| crystal | space group | system | functional | remark | phonon-limited resistivity at 300 K [μΩ cm] | observed |
|---|---|---|---|---|---|---|
| intermetallic Ti₂Ag | I4/mmm, No. 139 | +3% (001) biaxial strain, out-of-plane dimension fixed | DFT (PBEsol) | - | 23.9 | - |
| HfZrC₂ (hafnium zirconium carbide) | R3̄m, No. 166 | - | DFT (PBEsol) | - | 15.3 | - |
| L10 titanium monoaluminide | - | -1.6% strain applied along the [110] axis | DFT (PBEsol) | - | 19.9 | unstrained TiAl (phase not stated): resistivity 48.5 μΩ cm (fused sample) |
| hcp zinc metal | - | - | r2SCAN meta-GGA | - | 6.2 | resistivity 6.1 μΩ cm (293 K, commercial zinc, about 0.1% Pb) |
| breithauptite (nickel monoantimonide) | - | - | r2SCAN meta-GGA | - | 8.4 | - |
| fcc Ir | Fm-3m | +3.6% uniaxial strain along [001], other dimensions held | DFT (PBEsol) | - | 5.4 | unstrained Ir (Fm-3m): resistivity 4.9 μΩ cm (293 K) |
| L11 PtCu | R-3m | +1.5% uniaxial strain along [0001] | DFT (PBEsol) | - | 3.3 | - |
| Nb3Sb | Pm-3n | at 6 GPa | DFT (PBEsol) | doubtful | 53.9 | Nb3Sb (Pm-3n) at ambient pressure: resistivity 72 μΩ cm (single crystal, 300 K, four-probe ac) |